First-principles data

According to PET-OMat-S (machine-learned potential), CaZnTe2 (R-3m) has a volume of 28 A^3/atom. According to revPBE, Sn2Ge2SeTe3 (Cm) has a volume of 31 A^3/atom. Experimentally, BN (F-43m) at ambient pressure has a volume of 5.91 Å³/atom (diffraction). At the LDA level, boron nitride (BN) (P-6m2) (at 4 gigapascals) shows a volume of 8 A^3/atom. At the PET-MAD-S 1.6 (machine-learned potential) level, rhombohedral Ba2BiTaO6 (-2% biaxial strain parallel to (0001)) shows a volume of 15 A^3/atom. Measurements on unstrained GeCrTe3 (R-3) find a volume of 27.36 Å³/atom (270 K, diffraction). At the SevenNet-l3i5+D3(BJ) (machine-learned potential) level, GeCrTe3 (R-3) (-2% biaxial strain parallel to (0001)) shows a volume of 27 A^3/atom. According to PBE+U, Gd3Zn6Ga2 (I4mm) has a volume of 19 A^3/atom. According to PET-MAD-S 1.6 (machine-learned potential), NbMo (Pm-3m) has a volume of 17 A^3/atom. At the PET-OMat-S+D3(BJ) (machine-learned potential) level, InGaSe2 (P-6m2) shows a volume of 27 A^3/atom. According to PET-OMat-S (machine-learned potential), SiGe2N4 (I-42d) has a volume of 11 A^3/atom. When CaC2 (P-1) is measured, the volume is 16.32 Å³/atom (diffraction). At the r²SCAN level, calcium carbide-I (I4/mmm) shows a volume of 16 A^3/atom. At the AM05 level, Ta4N (Pm-3m) shows a volume of 15 A^3/atom. At the PET-OMat-S (machine-learned potential) level, Ru2PtNi (P4/mmm) (-2.4% uniaxial strain along [100]) shows a volume of 13 A^3/atom.